Computed values

Calculations on alpha-BeH2 (Ibam) with vdW-DF-cx yield a cell volume per atom of 7.7 A^3/atom. In the lab, it shows a volume of 8.09 Å³/atom (diffraction). Calculations on Tl₂SeO₄ (Pnma, No. 62) with optB88-vdW yield a cell volume per atom of 18.9 A^3/atom. As measured, it has a volume of 18.91 Å³/atom (diffraction). With r²SCAN+D3, we obtain for CoGa₃ (P4₂/mnm, No. 136) a cell length a of 6.153 Å and a lattice parameter c of 6.357 Å. In experiments on it, a = 6.23, c = 6.431 Å (tetragonal). Calculations on β-Ga₂O₃ with AM05 yield a compression modulus of 165 GPa. In experiments on Ga2O3 (C2/m), the bulk modulus is 202 GPa (β). Calculations on Tl₂Hg₃Se₄ (C2/c, No. 15) with r²SCAN yield a cell length a of 12.271 Å, a b-axis lattice constant of 6.979 Å, a lattice parameter c of 13.636 Å and a β of 115.59 deg. Calculations on InSb₂Se₄Br (C2/m, No. 12) (r2SCAN+rVV10 optimized structure) with G₀W₀@PBE yield a computed Eg of 1.58 eV. In experiments on it, the band gap is 1.35 eV (UV-vis diffuse reflectance). With PBE0, we obtain for wolframite-type MgWO₄ a cell length a of 4.691 Å, a b-axis lattice constant of 5.685 Å, a lattice parameter c of 4.918 Å and a β of 90.67 deg. When MgWO4 (P2/c) is measured, a = 4.689, b = 5.675, c = 4.928 Å (wolframite, powder x-ray diffraction, on the paper's own axes). Calculations on B1 PbTe with rVV10 yield an aggregate shear modulus of 23.8 GPa, an isotropic Young's modulus of 59.8 GPa, a Poisson's ratio of a randomly oriented polycrystal of 0.256, a second-order elastic constant C11 of 109 GPa, a second-order elastic constant C12 of 7.0 GPa and a second-order elastic constant C13 of 7.0 GPa. In the lab, PbTe (Fm-3m) shows a shear modulus of 21.1 GPa (300 K, from measured sound speeds, ultrasonic pulse-echo), a Young's modulus of 58 GPa, a Poisson's ratio of 0.27 (cubic, polycrystal, 293 K), a C11 of 107.95 GPa (single crystal, 303.2 K) and a C12 of 7.7 GPa (single crystal, 298 K, adiabatic). With HSEsol, we obtain for PdGa (P2₁3, No. 198) a cell length a of 4.861 Å. In the lab, it shows a = 4.896 Å (cubic P2_13, single crystal, single-crystal X-ray diffraction). With revPBE, we obtain for cubic Hf₃N₄ (I4̄3d, No. 220) an aggregate shear modulus of 102 GPa, an isotropic Young's modulus of 258 GPa, a Poisson's ratio of a randomly oriented polycrystal of 0.267, a second-order elastic constant C11 of 344 GPa, a second-order elastic constant C12 of 105 GPa and a second-order elastic constant C13 of 105 GPa. With r²SCANh, we obtain for CsCl-type NiGa a cell volume per atom of 11.8 A^3/atom. Experiment gives it a volume of 12.09 Å³/atom (diffraction). With PBEsol with ACBN0's U's, we obtain for spinel Sn₃N₄ (Fd3̄m, No. 227) (using the r²SCAN-relaxed structure) a computed Eg of 2.26 eV. When it is measured, the band gap is 1.6 eV (γ, spinel, direct, approximate). Calculations on rock-salt NdN with SCAN yield an E_f of -1.60 eV/atom. When NdN (Fm-3m) is measured, the formation enthalpy is -327 kJ/mol (rock salt). With PET-OMat (a learned potential that was trained on PBE), at its own relaxed structure and not DFT's, we obtain for pyrite-type OsSe₂ an E_f of -0.17 eV/atom. When it is measured, the formation enthalpy is -120.1 kJ/mol, or -0.4149 eV/atom (cubic, 298 K). With PBEsol-1/2, we obtain for stibnite Sb₂S₃ (r2SCAN+rVV10 optimized structure) a computed direct band gap of 2.34 eV. Experimentally, it has a smallest direct gap of 1.72 eV (single crystal, optical absorption). Calculations on ZnTe with r²SCAN+rVV10 yield an E_coh of 2.63 eV/atom. Experimentally, it has a cohesive energy of 2.28 eV per atom (printed per chemical bond, four bonds per atom pair). With revPBE, we obtain for Li₂In₂SiSe₆ (Cc, No. 9) an E_f of -0.73 eV/atom. With B3LYP, we obtain for Fe2GeO4 (Fd-3m) a cell volume per atom of 10.9 A^3/atom. When it is measured, the volume is 10.63 Å³/atom (diffraction). Calculations on CsYCdSe3 (Cmcm) (on the r2SCAN+rVV10 structure) with G₀W₀@r²SCAN yield a computed direct band gap of 3.74 eV. As measured, CsYCdSe3 (Cmcm) has an optical gap of 2.54 eV (for light along the 11.1 Å axis, at an unstated temperature, by optical absorption, on a single crystal). With GGA-PBE, we obtain for Ba₂GdInTe₅ (Cmc2₁, No. 36) a cell volume per atom of 37.5 A^3/atom. Measurements on it find a volume of 35.32 Å³/atom (153 K, diffraction). With r²SCAN+D4, we obtain for YCu (Pm-3m) an E_f of -0.20 eV/atom. In the lab, it shows a formation enthalpy of -39 kJ/mol. Calculations on monoclinic Cu₆Sn₅ with GGA-PBE yield a second-order elastic constant C33 of 126 GPa, a second-order elastic constant C44 of 29.7 GPa and a second-order elastic constant C66 of 34.5 GPa. With r²SCAN+D4, we obtain for KTaO3 (Pm-3m) (remark: the highest polar mode's) a TO phonon frequency at Γ of 535 cm⁻¹. With HSE06+D3, we obtain for CsTbCdSe₃ (Cmcm, No. 63) a cell volume per atom of 29.8 A^3/atom. Experiment gives CsTbCdSe3 (Cmcm) a volume of 31.23 Å³/atom (153 K, diffraction).